Calculated properties

[PBEsol] BaAsP2 (P-1, no. 2): mean atomic volume = 24.8 Å³/atom
[MACE-MPA-0 (machine-learned potential)] Mn3Ir (I4/mmm), -1.2% biaxial strain in the (001) plane: mean atomic volume = 12.0 Å³/atom
[HSE06+D3] Ca2PbCl6 (P-31m, no. 162): mean atomic volume = 29.9 Å³/atom
[HSE06] SrMg5 (P6/mmm): mean atomic volume = 28.1 Å³/atom
[MACE-MPA-0 (machine-learned potential)] WInO4 (Cmmm, no. 65), -1% uniaxial deformation along [010] (remark: doubtful: it relaxed to a cell whose proportions differ from the given one's by over 8%): mean atomic volume = 12.6 Å³/atom
[PET-OMAD-S (machine-learned potential)] Ba4PI5 (Immm, no. 71): mean atomic volume = 44.3 Å³/atom
[r2SCAN] Sr2ReRhO6 (R-3, no. 148): mean atomic volume = 12.5 Å³/atom
[PBEsol] lanthanum ferrite (LaFeO3) (Pnma, no. 62): mean atomic volume = 11.2 Å³/atom [measured: volume 12.10 Å³/atom (50 K, diffraction)]